DFT results

Task: estimate the r²SCAN result for tetragonal WTi4Ge5Sb5(001) (space group P4/nmm, #129).
Answer: work function 4.85 eV

Task: estimate the r²SCAN result for cubic silver phosphate.
Answer: volumetric mass density 6.37 g/cc, decomposition energy ΔE_d (compound minus competing phases) 12 meV per atom and E_coh 4.14 eV per atom
Experiment gives it a density of 6.37 g/cm³.

Task: estimate the r2SCAN+rVV10 result for monoclinic Tb2KI7(11-1) (space group C2/m, #12) (against: Si) (remark: about 0.8 eV less on a face of like energy; 4f levels left out).
Answer: ionisation energy I at the semilocal level 5.77 eV and electron affinity χ from a semilocal functional 3.45 eV

Task: estimate the r²SCAN result for triclinic AlTlAs2S5 (space group P1, #1).
Answer: formation energy per atom -0.54 eV per atom

Q: What does r2SCAN+rVV10 give for orthorhombic Al2InAs3 (space group Pmn21, #31)?
A: The bulk modulus is 71 GPa.

Q: What does HSE give for CdPa2O6 (space group P-31m)?
A: The theoretical bandgap energy is 4.59 eV.

Task: estimate the HSE result for rhombohedral Sc2Zn2O5 (space group R3m, #160).
Answer: theoretical bandgap energy 4.26 eV

Q: What does the study of doping limits (r2SCAN, against HSE06's band edges) give for cubic ScBiBa2O6 (space group Fm-3m, #225)?
A: The p-type Fermi-level pinning energy above the valence-band maximum is 1.03 eV and the n-type Fermi-level pinning position below the conduction band edge is 0.82 eV.

Q: What does HSE give for orthorhombic In2PbO4 (space group Pnma, #62)?
A: The theoretical bandgap energy is 3.22 eV.

Q: What does r2SCAN+rVV10 give for orthorhombic PoO4Te (space group Pca21, #29)?
A: The bulk modulus is 62 GPa.

Task: estimate the r2SCAN with independent particles and HSE06's gap, at 589 nm result for orthorhombic Zn2MgO3 (space group Cmc21, #36) (gap: HSE06, wavelength: 589, thickness: 500).
Answer: index of refraction at λ = 589 nm (if hν is below the direct bandgap) 1.86 and birefringence Δn at 589 nm for a photon energy below the direct gap 0.014

Task: estimate the r2SCAN+D4 result for monoclinic mercury(II) metavanadate (space group C2/m, #12).
Answer: average volume per atom 12.2 A^3/atom
Experimentally, HgV2O6 (Pbca) has a volume of 11.69 Å³/atom (293 K, diffraction).